DFT results

Within HSE06, TaMo7 [No. 65] is found to have a density of states within about 0.2 eV of the Fermi level of 0.438 states/eV per atom.
Hf5Co [No. 123] was studied in HISS, where its bulk modulus equals 123 GPa.
Within PBEsol, CsAuCuTe2 [No. 67] (remark: without LO-TO splitting) is found to have a top optical phonon of 196 cm⁻¹.
Ni2Cu [P-3m1] was studied in PBEsol+DMFT, where its largest lasting moment of a d shell in the paramagnet equals 0.297 μB, its largest instantaneous moment of a d shell equals 1.022 μB and its mass enhancement of the quasiparticles equals 2.207.
CdMnS2 [No. 25] was studied in HSE06 (remark: not the ground state), where its volume equals 24.1 Å³ per atom.
ordered Sr0.5Ca0.5O [No. 166] was studied in PBEsol, where its elastic constant C13 equals 60.69 GPa, its elastic constant C33 equals 192.6 GPa, its elastic constant C44 equals 70.90 GPa, its Poisson's ratio (Hill average) equals 0.234, its longitudinal speed of sound in a polycrystal equals 6.627 km/s and its transverse speed of sound in a polycrystal equals 3.906 km/s.
Within PBEsol, KNbS2 [P-6m2] is found to have a hole mass (harmonic mean over directions) of 0.491 m_e, a shear modulus (Hill average) of 49.39 GPa, a Young's modulus (Hill average) of 122.4 GPa, an elastic constant C11 of 147.9 GPa and an elastic constant C12 of 51.27 GPa.
Within PET-OMat-S (machine-learned potential), BaLa [P-3m1] is found to have a shear modulus (Hill average) of 6.28 GPa, a Young's modulus (Hill average) of 16.51 GPa, an elastic constant C11 of 24.80 GPa, an elastic constant C12 of 12.96 GPa, an elastic constant C13 of 6.84 GPa and an elastic constant C33 of 30.92 GPa.
Within GW (G₀W₀@HSE06), chalcopyrite ZnSnAs2 ((001) biaxial strain, ε∥ = +1%, ε⊥ = 0) is found to have a calculated band gap of 0.63 eV. In experiments on unstrained ZnSnAs2 (chalcopyrite, I-42d), the band gap is 0.73 eV (300 K).
LaTiAs [No. 129] was studied in r2SCAN, where its density equals 6.383 g/cm³, its mean distance to the nearest neighbour equals 2.824 Å, its lattice constant a equals 4.062 Å, its lattice constant c equals 8.253 Å and its mean distance from the Ti site to its 8 nearest neighbours equals 2.783 Å.
Within PET-OMAD-S (machine-learned potential), Hf4Al2Si3Ge [No. 8] is found to have a bulk modulus of 130 GPa.
beta-GaS [P63/mmc] (+3% uniaxial strain along [11-20]) was studied in SevenNet-0+D3(BJ) (machine-learned potential), where its lowest optical phonon at the zone centre (negative if imaginary) equals 25.78 cm⁻¹.
Within PBEsol, L10 FePt [P4/mmm] is found to have a density of states within about 0.4 eV of the Fermi level of 0.777 states/eV per atom, a spin polarisation near the Fermi level of -28.12 % and a largest spin moment on one atom of 2.878 μB. In experiments on it, the ordered moment is 2.8 μB (for Fe, by neutron diffraction, on a bulk sample).
Within GFN1-xTB (tight binding), GaAl3P3Sb [No. 38] is found to have a shear modulus (Hill average) of 32.83 GPa, a Young's modulus (Hill average) of 85.08 GPa, a Poisson's ratio (Hill average) of 0.296, a Vickers hardness (empirical estimate) of 4.957 GPa, a longitudinal speed of sound in a polycrystal of 5.794 km/s and a transverse speed of sound in a polycrystal of 3.119 km/s.
IrGaS [No. 31] was studied in PET-OMat-S (machine-learned potential) (remark: without LO-TO splitting), where its top optical phonon equals 417 cm⁻¹.
Within Stillinger-Weber (force field), Hg5SSe2Te2 [R3m] is found to have a shear modulus (Hill average) of 16.47 GPa, a Young's modulus (Hill average) of 44.42 GPa, an elastic constant C11 of 71.07 GPa, an elastic constant C12 of 37.73 GPa, an elastic constant C13 of 36.03 GPa and an elastic constant C33 of 78.27 GPa.
Ge2Si [No. 141] (biaxially strained by -1% in the (110) plane) was studied in Tersoff (force field), where its energy relative to the unstrained cell equals 2.122 meV/atom and its mean in-plane stress, positive in tension equals -1.581 GPa.
Rh2Ru [Immm] was studied in PET-OMAD-S (machine-learned potential), where its volume equals 13.4 Å³ per atom.
Hg6S5Se [No. 21] was studied in LMBJ, where its mean electron mass equals 0.07 electron masses.
Y2AgAuS4 [No. 6] was studied in HISS, where its volume equals 23.6 Å³ per atom.
NiSn [No. 194] was studied in PET-MAD-S 1.6 (machine-learned potential), where its volume equals 17.0 Å³ per atom. As measured, NiSn (P63/mmc) has a volume of 18.18 Å³/atom (diffraction).
Within PBEsol, LiYS2 [No. 164] is found to have a calculated smallest direct gap of 2.329 eV.
2H-GaP (biaxially strained by +3.6% in the (10-10) plane) was studied in r2SCAN, where its volume equals 21.3 Å³ per atom. Experimentally, unstrained GaP (F-43m) has a volume of 20.24 Å³/atom (diffraction).
Within PBEsol, Mo3As2P [P-62c] is found to have a volume of 15.3 Å³ per atom.